DFT results

PBE run on AgCd2AlTe4 (Pmm2), neutral Al interstitial, 32-atom cell, from the pure elements (remark: doubtful: it includes the strain energy of another functional's geometry) finished: defect formation enthalpy ΔH_f = 1.28 eV
PBEsol run on TaSiC2 (P3m1), As substituting for C (next to 3 Si and 1 Ta), 1 in 18 finished: density of states within about 0.4 eV of the Fermi energy = 0.354 states/eV per atom
PBE0@PBE run on ordered Mg₀.₂Zn₀.₈O (Cm) finished: computed largest gap near E_F = 3.646 eV, computed energy separation between the highest filled and lowest empty states = 3.646 eV [expt.: Mg0.2Zn0.8O (alloy, wurtzite, P63mc): optical gap 3.75 eV (film, 300 K, nominal composition, Mg fraction 0.1725 by EDX, Tauc plot of absorption)]
PBE0@PBE run on GaP (R-3m) finished: computed direct band gap = 2.516 eV [expt.: GaP (F-43m): smallest direct gap 2.8 eV]
r2SCAN run on AlAsGaSb (P3m1), (11-20) face, 8.3 Å thick film finished: E_vac − E_CBM = 3.95 eV
r2SCAN run on CHf₂N₂Ti (Imm2), (010) face, 9.0 Å thick film finished: electron work function = 2.62 eV
PBE run on alpha-PbO2-type O₂Sn (Pbcn) finished: a-axis lattice constant = 4.778 Å, lattice constant b = 5.811 Å, c = 5.293 Å, mass per unit volume = 6.812 g/cm³, average nearest-neighbour interatomic distance = 2.059 Å, shortest interatomic distance = 2.059 Å [expt.: a = 4.714, b = 5.727, c = 5.214 Å (powder, X-ray diffraction, on the paper's own axes); O2Sn (tetragonal, hexagonal or orthorhombic): density 6.95 g/cm³]
PBEsol run on Ge₅Si₇ (P1) finished: computed largest gap near E_F = 0.444 eV, computed energy separation between the highest filled and lowest empty states = 0.444 eV
PBEsol run on ordered Ta₀.₅Nb₀.₅N (Cmc2₁), (110) face, 12.3 Å thick film finished: E_surf = 3.23 J m⁻²
LDA run on NTa (P-62m) finished: formation energy per atom = -1.54 eV atom⁻¹ [expt.: NTa (hexagonal): formation enthalpy -251 kJ/mol (298 K)]
PBEsol run on B₄NbW (P-6m2), neutral missing Nb atom, supercell of 48 atoms finished: density of states within about 0.4 eV of the Fermi energy = 0.235 states/eV per atom
WC run on Au (Fm-3m), (111) surface, 9.6 Å film finished: computed energy gap = 0.00 eV [expt.: bulk Au (Fm-3m): band gap 0 eV (a metal, no gap)]
PET-OMat-S (machine-learned potential) run on N₅Ti₂VZr₂ (Imm2), (010) face, 4.4 Å thick film finished: E_surf = 1.05 J m⁻²
PBE run on stishovite (O₂Si), (100) face, 19.0 Å thick film finished: computed energy gap = 4.43 eV [expt.: bulk O2Si (P42/mnm): optical gap 8.75 eV (single crystal, 290 K, optical absorption threshold)]
r²SCAN+D4 run on InGaAl2S6 (R3) finished: V/N = 18.4 A^3/atom
SevenNet-0 (machine-learned potential) run on ordered Sn₀.₅Ge₀.₅O (P4/nmm), O-site N (next to 4 Ge), on 1 of 16 sublattice sites (remark: doubtful: it includes the strain energy of another functional's geometry) finished: energy of substitution = 3.03 eV
PW91 run on wurtzite MgTe, (11-20) face, 6.8 Å thick film finished: VBM depth below vacuum = 5.75 eV
r²SCAN+D3(BJ)-ATM run on BrCl₆IN₈Zr₈, nanosheet finished: harmonic mean of the directional hole effective masses = 0.508 m_0, enthalpy of mixing from the two-dimensional end members Zr₄N₄Cl₃Br and Zr₄N₄Cl₃I of the same structure type = 0.191 meV/atom
rSCAN run on marcasite FeTe₂, (010) face, 15.4 Å thick film (remark: doubtful: it includes the strain energy of another functional's geometry) finished: E_surf = 0.95 J m⁻²
PET-MAD-S 1.6 (machine-learned potential) run on HfTiSi2 (P21/m) finished: formation energy per atom = -0.81 eV atom⁻¹
PBEsol+D3(BJ) run on AlAs₆Ga₂In₃ (P1) (remark: doubtful: the gap is so narrow that the bands may be inverted) finished: CBM effective mass = 0.02 m_0
PBE run on Nb3AsP2 (Imm2), (010) surface, 15.2 Å film finished: density of states within about 0.2 eV of the Fermi energy = 0.474 states/eV per atom
r2SCAN run on N₂TaV (Imm2), (100) face, 5.7 Å thick film finished: density of states within about 0.2 eV of the Fermi energy = 0.736 states/eV per atom
rev-vdW-DF2 run on Cl₂HfN₂Zr (C2/m), nanosheet, number of layers: 1 finished: CBM effective mass = 0.61 m_0
PBE+D3(BJ) run on S₄Se₂Sn₃ (P-1), nanosheet, 2L finished: E_vac − E_CBM = 5.23 eV
LDA run on theta-CuGa₂ finished: density of states within about 0.2 eV of the Fermi energy = 0.249 states/eV per atom, average Fermi velocity = 11.65 10⁵ m/s
HSE06@PBE run on Al₂InP₃ (P3m1), (11-20) face, 8.0 Å thick film finished: E_vac − E_CBM = 3.89 eV
PBE run on InSn (P4/mmm), (110) surface, 11.7 Å film finished: average nearest-neighbour interatomic distance = 3.168 Å, distance between the top and bottom atomic planes of the slab = 9.400 Å, shortest interatomic distance = 3.052 Å
PET-OMat-S (machine-learned potential) run on Co₂NiSi₆ (P-3m1), (11-20) face, 5.7 Å thick film finished: E_surf = 1.57 J m⁻²
HSE06 run on rutile GeO₂ (P4₂/mnm), (100) face, 6.7 Å thick film finished: E_vac − E_CBM = 5.96 eV
rev-vdW-DF2 run on PbS₂Sn, slab cut parallel to the (110) plane, ~12 Å thick ({100} of the parent cubic lattice), outermost Pb replaced by Mg finished: E_vac − E_CBM = 3.39 eV
PBE run on L10 FeNi (P4/mmm), (110) surface, 3.5 Å film finished: density of states within about 0.2 eV of the Fermi energy = 1.020 states/eV per atom, spin polarisation in the vicinity of the Fermi level = -66.15 %, maximum spin magnetic moment on a single atom = 2.899 Bohr magnetons